Simulation summary

KLaTi2O6 in Amm2 (+1% biaxial strain in the (001) plane) was studied in r2SCAN, where its lowest zone-centre optic mode frequency (negative when imaginary) equals -81.65 1/cm.
YNi$_{2}$B$_{2}$C in I4/mmm, #139 was studied in PBE, where its E$_{form}$ equals -0.55 eV/atom.
HfVO4 in R-3m was studied in CHGNet 0.3.0 (machine-learned potential), where its elastic stiffness constant C$_{11}$ equals 300.0 GPa, its elastic stiffness constant C$_{12}$ equals 213.8 GPa, its elastic stiffness constant C$_{13}$ equals 221.0 GPa, its elastic stiffness constant C$_{33}$ equals 335.6 GPa and its elastic stiffness constant C$_{44}$ equals 120.4 GPa.
Within PBE, Fe$_{4}$Ni in C2/m, #12 (+3% biaxial strain in the (100) plane, other dimensions held) is found to have a density of states at the Fermi level of 0.892 states/eV per atom, a spin polarization P close to the Fermi level of -62.64 %, a largest local spin magnetic moment μ$_{spin}$ of 2.660 μB, a strain energy of 20.39 meV/atom and a mean biaxial stress (tension positive) of 8.839 GPa.
Within PBE, rhombohedral InGaAl₂O₆ in R3, no. 146 (-0.8% (0001) biaxial strain) is found to have a relative change in the (0001) interplanar spacing of 0.513 %.
Within MACE-MPA-0 (machine-learned potential), NiCoPt$_{2}$ in Cmmm, #65 (+2% biaxial strain in the (010) plane) is found to have a strain energy of 8.267 meV/atom and a mean biaxial stress (tension positive) of 4.763 GPa.
Ir3ZnN in Pm-3m was studied in WC, where its density of states within about 0.2 eV of the Fermi energy equals 0.776 states/eV per atom.
PbSnMgS$_{3}$ in I4mm, #107 was studied in PBE, where its m$_{e}$* equals 0.28 m_0.
Within PBEsol+U, Y$_{2}$PbTiO$_{6}$ in R32, #155 is found to have a calculated bandgap energy of 1.53 eV.
Measurements on unstrained NaSn2As2 (R-3m) find a = 4.006, c = 27.581 Å (diffraction). Within PBEsol, NaSn$_{2}$As$_{2}$ in R$\bar{3}$m, #166 (+0.5% biaxial strain in the (0001) plane) is found to have a length of lattice vector a of 4.024 Å, a c-axis lattice parameter of 27.41 Å, a density of 5.317 g/cm^3, a mean nearest-neighbour (NN) spacing of 2.769 Å, a shortest As–X distance (X in the first shell) of 2.692 Å and a maximum distance from As to its first-shell neighbors of 2.692 Å.
Within LDA, In8WSSe6 in P3m1 is found to have a density of states within about 0.4 eV of the Fermi energy of 0.324 states/eV per atom.
Within SevenNet-l3i5 (machine-learned potential), CaZnGeBi$_{2}$ in P$\bar{6}$m2, #187 (remark: doubtful: it includes the strain energy of another functional's geometry) is found to have an E$_{form}$ of -0.14 eV/atom.
antiperovskite La$_{3}$InN was studied in PBEsol, where its density of states within about 0.2 eV of the Fermi energy equals 0.515 states/eV per atom.
A sheet of HfSTe (+0.75% biaxial strain in its plane) was studied in r2SCAN (remark: doubtful), where its ionization potential (IP) equals 5.81 eV.
Within PBE, KBiZr$_{2}$O$_{6}$ in C2/m, #12 (+1.5% biaxial strain in the (010) plane, other dimensions held) is found to have a calculated lowest direct bandgap of 3.057 eV.
Within SevenNet-0+D3(BJ) (machine-learned potential), In3GaO6 in R3 (+1.2% shear strain between [0001] and [11-20]) is found to have a strain energy of 0.303 meV/atom and a shear stress of 0.661 GPa.
Within PBE0@PBE, Sn3S5Se in P3m1 (-0.75% biaxial strain in the (0001) plane) is found to have a calculated lowest direct bandgap of 2.671 eV.
Experimentally, HgO (Imm2) has a volume of 16.13 Å³/atom (diffraction). NaCl-type HgO was studied in LDA, where its mean atomic volume equals 13.7 Å^3/atom.
Within PBE, PtPd2NiSi4 in Pm is found to have a density of states within about 0.2 eV of the Fermi energy of 0.262 states/eV per atom.
Mg$_{6}$ZnS$_{7}$ in R$\bar{3}$m, #166 (+1.5% uniaxial strain along [0001]) was studied in PBE, where its hole effective mass m$_{h}$* harmonically averaged over directions equals 1.015 m_0, its strain energy equals 1.564 meV/atom and its uniaxial stress σ (positive in tension) equals 1.965 GPa.
Nb$_{3}$WSe$_{8}$ in Imm2, #44 was studied in SevenNet-0 (machine-learned potential) (remark: doubtful: it includes the strain energy of another functional's geometry), where its E$_{form}$ equals -0.77 eV/atom.
InTiCN in P4/mmm, #123 was studied in PW91, where its calculated bandgap energy equals 0.00 eV.
MgZn$_{5}$O$_{6}$ in P31m, #157 was studied in PET-OMAD-S (machine-learned potential), where its mean atomic volume equals 11.8 Å^3/atom.
Ag$_{4}$TeO$_{5}$ in P$\bar{1}$, #2 (-1% biaxial strain in the (010) plane) was studied in PBEsol, where its strain energy equals 0.953 meV/atom and its mean biaxial stress (tension positive) equals -0.886 GPa.